Compound, Space group, System, Theory, Result, experiment
La2Pd4GaAl3, P-4m2, -, r2SCAN, cell length a 4.449 Å; cell parameter along the c axis 9.946 Å; density ρ 7.203 g cm⁻³; nearest-neighbor distance averaged over all atoms 2.682 Å; min. Pd–1NN distance 2.494 Å; first-shell Pd bond distance (max.) 2.569 Å, -
C6H10Cl4N4Pt, P-1, at 0.5 GPa, HSE06+D3, cell length a 7.004 Å; lattice constant b 7.064 Å; cell parameter along the c axis 7.205 Å; density ρ 2.564 g cm⁻³; nearest-neighbor distance averaged over all atoms 1.273 Å; min. Cl–1NN distance 2.073 Å, "C6H10Cl4N4Pt (P-1): a = 7.022 Å (293 K, powder X-ray diffraction, on the paper's own axes)"